First-principles data

crystal & symmetry & case & method & remark & result & expt. \\
\hline
PbGe$_{2}$Te$_{2}$Se & P1 & - & DFT-LDA & doubtful & hole mass (harmonic mean over directions) 0.196 m_e & - \\
ilmenite CdSnO3 & R-3 & - & PBEsol+D3 & - & hole mass (harmonic mean over directions) 2.355 m_e & - \\
ordered NaTa$_{0.5}$Nb$_{0.5}$O$_{3}$ & P4/mmm & - & revTPSS & doubtful & hole mass (harmonic mean over directions) 1.652 m_e & - \\
orthorhombic FeS$_{2}$ & - & - & GGA-PBE & doubtful & hole mass (harmonic mean over directions) 0.868 m_e & - \\
Rb$_{2}$Co$_{3}$S$_{4}$ & Fmmm & - & r²SCAN & doubtful & hole mass (harmonic mean over directions) 2.242 m_e & - \\
ZrPtS$_{2}$Se$_{2}$ & Pm & - & optB86b-vdW & - & hole mass (harmonic mean over directions) 0.580 m_e & - \\
Pb2Bi2O5 & P21/c & - & GGA-PBEsol & - & hole mass (harmonic mean over directions) 1.258 m_e & - \\
ordered Ga$_{0.25}$Al$_{0.75}$As & Cm & +4.5% shear strain between [001] and [010] & GGA-PBE & - & hole mass (harmonic mean over directions) 0.229 m_e & - \\
ordered Mo$_{0.75}$W$_{0.25}$Te$_{2}$ & Imm2 & - & DFT-LDA & - & hole mass (harmonic mean over directions) 1.390 m_e & - \\
CsPbBrCl$_{2}$ perovskite & P4/mmm & -2% biaxial strain in the (100) plane & r²SCAN & - & hole mass (harmonic mean over directions) 0.179 m_e; energy relative to the unstrained cell 6.660 meV/atom; mean in-plane stress, positive in tension -1.356 GPa & - \\
YInGa$_{2}$O$_{6}$ & R3 & - & GGA-PBE & - & hole mass (harmonic mean over directions) 2.005 m_e & - \\
In6PAs5 & Pm & - & r²SCAN & doubtful: the gap is so narrow that the bands may be inverted & hole mass (harmonic mean over directions) 0.045 m_e & - \\
VNbO$_{5}$ & Pm & - & r²SCAN & - & hole mass (harmonic mean over directions) 2.006 m_e & - \\
ordered CuIn$_{0.5}$Al$_{0.5}$O$_{2}$ & P2/m & - & GGA-PBEsol & - & hole mass (harmonic mean over directions) 1.123 m_e; shear modulus (Hill average) 54.73 GPa; Young's modulus (Hill average) 146.9 GPa; Poisson's ratio (Hill average) 0.342; longitudinal speed of sound in a polycrystal 6.231 km/s & - \\
LaZrNO2 & Pmma & - & r²SCAN & doubtful & hole mass (harmonic mean over directions) 0.667 m_e & - \\
ordered GaSe$_{0.75}$S$_{0.25}$ & P3m1 & +2% biaxial strain in the (0001) plane, other dimensions held & optB86b-vdW & - & hole mass (harmonic mean over directions) 0.203 m_e & - \\
rhombohedral MoS$_{2}$ & - & +2.25% shear strain between [0001] and [11-20] & PBE+D3(BJ) & - & hole mass (harmonic mean over directions) 0.685 m_e; energy relative to the unstrained cell 0.621 meV/atom; shear stress 0.512 GPa & unstrained MoS2 (2H, P63/mmc): hole mass 0.8 m_e (in the basal plane, 20 K, ARPES) \\
KLaSn2O6 & P4/mmm & - & PBE+D3(BJ) & doubtful & hole mass (harmonic mean over directions) 1.867 m_e & - \\
LiBiSeTe & Pmn2$_{1}$ & +2% uniaxial strain along [001] & GLLB-SC & - & hole mass (harmonic mean over directions) 0.716 m_e & - \\
rocksalt LiCl & - & +2.4% biaxial strain in the (110) plane & GGA-PBEsol & doubtful & hole mass (harmonic mean over directions) 1.104 m_e & - \\
CsPb2I5 & I4/mcm & - & GGA-PBE & - & hole mass (harmonic mean over directions) 0.976 m_e & - \\
Mg3SnGe2Si2N8 & P1 & - & GGA-PBE & doubtful & hole mass (harmonic mean over directions) 1.119 m_e & - \\
ScGe$_{2}$SbS$_{5}$ & - & sheet, +1.5% biaxial strain in its plane & SCAN & - & hole mass (harmonic mean over directions) 0.701 m_e & - \\
NaBa2LaTi4O12 & P-42m & on the lattice of NaPb2LaTi4O12 & GGA-PBE & doubtful & hole mass (harmonic mean over directions) 2.152 m_e & - \\
melilite-type Sr$_{2}$MgGe$_{2}$O$_{7}$ & - & +0.5% uniaxial strain along [001] & GGA-PBE & doubtful & hole mass (harmonic mean over directions) 5.662 m_e & - \\
LiInO2 & I41/amd & +1.5% biaxial strain in the (001) plane & r²SCAN+rVV10 & doubtful & hole mass (harmonic mean over directions) 1.133 m_e & - \\
Sn$_{2}$InTaO$_{6}$ & P4/mmm & - & vdW-DF-cx & - & hole mass (harmonic mean over directions) 0.677 m_e & - \\
ZrSnO$_{4}$ & C2 & +1.5% biaxial strain in the (001) plane, other dimensions held & r²SCAN & doubtful: a control may not isolate what it is meant to, or may not be quite as described & hole mass (harmonic mean over directions) 3.528 m_e; energy relative to the unstrained cell 0.257 meV/atom; mean in-plane stress, positive in tension 0.329 GPa & - \\
Ca2LaFeO6 & R-3 & - & GGA-PBE & - & hole mass (harmonic mean over directions) 4.150 m_e; largest spin moment on one atom 2.332 μB & - \\
Ge$_{5}$Si$_{9}$ & R3m & +1.5% uniaxial strain along [0001], other dimensions held & DFT-LDA & - & hole mass (harmonic mean over directions) 0.151 m_e; energy relative to the unstrained cell 2.669 meV/atom; uniaxial stress, positive in tension 2.692 GPa & - \\
W$_{2}$MoS$_{5}$Se & Cm & +2% uniaxial strain along [010], other dimensions held & GGA-PBE & - & hole mass (harmonic mean over directions) 0.643 m_e & - \\
ordered MoSe$_{1.5}$Te$_{0.5}$ & P3m1 & +0.75% biaxial strain in the (0001) plane & r²SCAN & - & hole mass (harmonic mean over directions) 0.989 m_e & - \\